Calculated properties

According to r2SCAN meta-GGA, Li2Sc2TiS6 (C2/m) has a volume of 18.9 Å³/atom.
According to r2SCAN meta-GGA, FeNi3Zn (C2/m) has a volume of 11.2 Å³/atom.
At the r²SCAN+rVV10 level, Li(O2)4 (R-3m) shows a volume of 11.6 Å³/atom.
At the r2SCAN meta-GGA level, K2TaNbO6 (P4mm) shows a volume of 12.8 Å³/atom.
At the r2SCAN meta-GGA level, Rh2AgZn3 (Cmmm) shows a volume of 13.9 Å³/atom.
At the r²SCAN+rVV10 level, Cs2CaMgSb2 (P-4m2) shows a volume of 39.0 Å³/atom.
According to r2SCAN meta-GGA, Cs2Cu(SO4)2·6H2O (P21/c) has a volume of 11.7 Å³/atom. Experiment gives Cs2Cu(SO4)2·6H2O (P21/c) a volume of 11.78 Å³/atom (293 K, diffraction).
According to r2SCAN meta-GGA, ScTiRh6 (P4/mmm) has a volume of 14.4 Å³/atom.
At the r2SCAN meta-GGA level, Dy3CoGaS7 (P63) shows a volume of 20.3 Å³/atom.
At the r2SCAN meta-GGA level, YMgZn2Ga2 (P-3m1) shows a volume of 18.4 Å³/atom.
According to r2SCAN meta-GGA, Ca3Rh4P4 (Immm) has a volume of 17.3 Å³/atom.
According to r2SCAN meta-GGA, TiNi10B3 (Fm-3m) has a volume of 9.9 Å³/atom.